Calculated properties

cesium nickel bromide (P6₃/mmc, hexagonal) was studied in r2SCAN+rVV10, where its formation energy equals -1.3 eV per atom.
Within GGA-PBE, Li2NiZrO4 (P4/mmm) is found to have a magnetic moment of 0.0 μB per atom.
Within r2SCAN meta-GGA, La₅Sb₂As₂Te (P6₃/mmc, hexagonal) (ISPIN = 1) is found to have a formation energy of -1.7 eV per atom.
Al₂TeS₂ (I4₁md, tetragonal) was studied in HSEsol, where its calculated band gap equals 3.5 eV.
Within HSE06 hybrid DFT, Mo₃Se₂I₂ (P1, triclinic) is found to have a calculated least direct gap of 1.98 eV.
Within PBEsol+DMFT at 600 K with a fixed double counting, YCo (R-3m) (double counting: fixed, kelvin: 600) is found to have a magnetic ions' share of the states at the poorer edge of the gap by DMFT, taken as 0 if there is no gap or a wide band sets it of 0.0 %.
Sr₂NiFeO₆ (I4/mmm, tetragonal) was studied in r2SCAN meta-GGA, where its density equals 5.82 g/cm³, its energy above competing phases equals 68 meV/atom, its cohesive energy equals 5.04 eV/atom and its states at Fermi level equals 0.33 per eV per atom.
IrAsTe (Pmn2₁, orthorhombic) was studied in r2SCAN+D4 (remark: the crystal is unstable), where its energy given off on taking up O2 equals 3.01 eV per molecule.
BiBeI4 (P422) was studied in r2SCAN+rVV10, where its calculated band gap equals 0.9 eV.
CuMn₂NTe (P4/mmm, tetragonal) was studied in r2SCAN meta-GGA, where its magnetic moment equals 0.0 μB per atom.
B1 lead telluride was studied in r2SCAN+rVV10, where its static dielectric constant equals 275. Experimentally, PbTe (Fm-3m) has a static permittivity of 425 (rock-salt).
vanadium monoxide (P3m1, trigonal) was studied in r2SCAN+U+rVV10, where its calculated band gap equals 2.2 eV.
TiVNi₂Ga₂ (P6₃/mmc, hexagonal) was studied in r2SCAN meta-GGA, where its density equals 7.39 g/cm³, its energy above competing phases equals 48 meV/atom, its cohesive energy equals 4.48 eV/atom and its states at Fermi level equals 0.71 per eV per atom.
Within HSE06 hybrid DFT, Ra₄Bi₂O (I4/mmm, tetragonal) is found to have a volume of 41 Å³ per atom.
BaSnAs (P4/nmm, tetragonal) was studied in r2SCAN meta-GGA, where its volume equals 34 Å³ per atom.
GaCrWO₆ (Pbcn, orthorhombic) was studied in r2SCAN+U, where its largest atomic moment equals 2.41 μB, its magnetisation equals 0.00 T and its lead of parallel spins over the best other order equals -6 meV per magnetic atom.
Within HSE06 hybrid DFT, Nb(BO3)(TeO3) (P21) is found to have a magnetic moment of 0.0 μB per atom.
Re2SiC2 (I4/mmm) was studied in r2SCAN meta-GGA, where its density equals 13.14 g/cm³, its energy above competing phases equals 742 meV/atom, its cohesive energy equals 6.42 eV/atom and its states at Fermi level equals 0.23 per eV per atom.
Li₂NiFe₃F₁₂ (P2, monoclinic) was studied in r2SCAN+U, where its formation energy equals -2.7 eV per atom.
L10 CoPt (P4/mmm) was studied in GGA-PBE, where its volume equals 14 Å³ per atom. In the lab, CoPt (P4/mmm) shows a volume of 13.34 Å³/atom (diffraction).
Li2CoS2 (Cm) was studied in r2SCAN meta-GGA, where its formation energy equals -1.0 eV per atom.
Within r2SCAN+U, CoFeO₃ (R3c, rhombohedral) is found to have a density of 5.78 g/cm³ and an energy above competing phases of 62 meV/atom.
Within GGA-PBEsol, rubidium tantalate (Amm2, orthorhombic) is found to have a density of 7.98 g/cm³.
zinc antimonate (P4₂/mnm, tetragonal) was studied in r2SCAN meta-GGA, where its density equals 6.60 g/cm³, its energy above competing phases equals -123 meV/atom and its cohesive energy equals 4.23 eV/atom. In the lab, it shows a density of 6.75 g/cm³ (tetragonal, C4 type).
LiCuSe (P6₃/mmc, hexagonal) was studied in HSE06+D3, where its calculated band gap equals 1.5 eV.
Within r2SCAN linear response, mean field, cubic KOsO₃ is found to have a mean-field Néel temperature by linear response of 986 K.
AcTeBr (P4/nmm, tetragonal) was studied in r2SCAN+D4, where its energy to give off solid Br equals 2.89 eV per atom and its mass that the first step gives off as Br equals 18.4 %.
NaMnO2 (Cm) was studied in r2SCAN+U, where its volume equals 11 Å³ per atom. In the lab, NaMnO2 (C2/m) shows a volume of 10.70 Å³/atom (diffraction).
Within PBE+U, Sr2CrRuO6 (Cmc21) is found to have a volume of 13 Å³ per atom.
cubic perovskite SrCoO3 (Pm-3m) was studied in GGA-PBE, where its largest atomic moment equals 1.80 μB, its magnetisation equals 0.53 T, its size of the spin polarisation at Fermi level equals 73 % and its lead of parallel spins over the best other order equals 118 meV per magnetic atom. When it is measured, the ordered moment is 2.5 μB (cubic perovskite, single crystal, for Co, high-pressure synthesis) and the saturation moment per atom is 0.5 μB (cubic perovskite).
Within r2SCANh, BaGe2SeS4 (C2) is found to have a volume of 26 Å³ per atom.
Within r2SCAN meta-GGA, Ni₃IrH (Pm-3m, cubic) is found to have a shear modulus of 94 GPa and a Young's modulus of 250 GPa.